DFT results

crystal  space group  functional  result  experiment
Zn3Ru  Pm-3m  DFT (r2SCAN)  elastic shear modulus 68 GPa; elastic modulus (E) 179 GPa  -
Nb4TiSi3  I4/mcm  DFT (r2SCAN)  enthalpy of formation -0.8 eV/atom  -
Mo2Sm2C3  C2/m  the free ion's multiplets  free-ion μ_eff of the f ion at 300 K 1.6 μB  -
UTcRuGa  F-43m  DFT-PBE  volume 17 Å^3/atom  -
Sb2O3  F-43m  DFT-PBE  volume 15 Å^3/atom  Sb2O3 (Fd-3m): volume 17.34 Å³/atom (diffraction)
FeCoF6  R-3  DFT-PBE  total magnetic moment per atom 0.1 μB per atom  -
TaAcMgRaO6  R-3m  hybrid DFT (HSE06)  calculated band gap Eg 5.4 eV  -
Sc2MgO4  Cmcm  DFT (r2SCAN)  density 3.88 g/cm3; decomposition energy (negative if stable) 131 meV per atom; E_coh 6.49 eV/atom  -
VFe2NaN4  Pmn2_1  DFT (r2SCAN)  calculated band gap Eg 0.9 eV  -
Fe2AuF3  Imm2  a study of an altermagnet's splitting in HSE06 (with r²SCAN+U's k-mesh correction)  average altermagnetic spin splitting (HSE06) 0.026 eV  -
Heusler GaTiRu2  -  DFT-PBE  total magnetic moment per atom 0.0 μB per atom  -
BaCr2F6  I4122  r²SCAN+U  total magnetic moment per atom 0.0 μB per atom  -
AuLuTe2  P-3m1  r²SCAN+rVV10  volume 27 Å^3/atom  -
(BrCl)(ICl)  Cm  r²SCAN+D4  volume 32 Å^3/atom  -
Rh2MnCoO6  R3  r²SCAN+U  enthalpy of formation -1.3 eV/atom  -
FeRh3C  Pm-3m  DFT (r2SCAN)  enthalpy of formation 0.1 eV/atom  -